First-principles data

- W4Se5Te3 [P3m1]: rev-vdW-DF2 near-Fermi-level density of states (DOS, window half-width ≈ 0.4 eV) 0.425 states/eV per atom
- monoclinic Sc2InN3 [C2/m, #12]: PBEsol a 10.17 Å, lattice parameter b 4.534 Å, c 6.424 Å, mass per unit volume 5.844 g/cc, mean distance to the closest neighbouring atom 2.236 Å, lattice parameter β (conventional cell) 108.9 degrees
- HfTaO4 [I41/a]: MACE-MPA-0 (machine-learned potential) frequency of the lowest Γ-point optical mode (negative values denote imaginary frequencies) -77.51 cm-1
- cubic MgAgZn2 [Fm-3m, #225]: PET-MAD-S 1.6 (machine-learned potential) mean atomic volume 15.9 Å³ per atom
- rhombohedral Al2AsSb [R3m, #160], +3% shear deformation between [1-100] and [0001]: PBE+D3(BJ) theoretical lowest direct bandgap 0.471 eV
- orthorhombic BaSnS3 [Imma, #74]: vdW-DF2 (remark: doubtful: it includes the strain energy of another functional's geometry) formation enthalpy -1.22 eV/atom
- trigonal PbSn2SSe2 [P3m1, #156]: r2SCAN+rVV10 formation enthalpy -0.53 eV/atom
- half-Heusler MnCuSb, in the MnPtSb lattice: r²SCAN compression modulus 61 GPa; vs measured: unstrained MnCuSb (F-43m): bulk modulus = 58.2 GPa (powder, synchrotron XRD in a diamond anvil cell)
- orthorhombic EuNi2Ge4 [Fddd, #70]: PBE+U largest on-site spin moment 6.730 Bohr magnetons
- hexagonal ZrC [P6_3/mmc, #194], at 15 gigapascals: PET-OMat-S (machine-learned potential) mean atomic volume 12.3 Å³ per atom; vs measured: ZrC (Fm-3m) at ambient pressure: volume = 12.98 Å³/atom (298 K, diffraction)
- rhombohedral HgCdSTe [R3m, #160], +0.75% (10-10) biaxial strain: Stillinger-Weber (force field) strain energy 0.856 meV per atom, mean in-plane stress σ_∥ (positive = tensile) 0.624 GPa
- Fe7PtMnNi5 [P4mm]: MACE-MPA-0 (machine-learned potential) frequency of the lowest Γ-point optical mode (negative values denote imaginary frequencies) 42.18 cm-1
- SrCo3P [P4/nmm]: PBE formation enthalpy -0.20 eV/atom
- Cd2ZnSeTe2 [Imm2], +2% biaxial strain in the (100) plane: PBEsol mean atomic volume 30.7 Å³ per atom
- rhombohedral LiPF6 [R-3, #148], +2% (0001) biaxial strain: PBEsol m_e* 0.82 m_e
- B2 RuTa [Pm-3m, #221]: r²SCAN mean atomic volume 15.8 Å³ per atom; vs measured: volume = 16.19 Å³/atom (diffraction)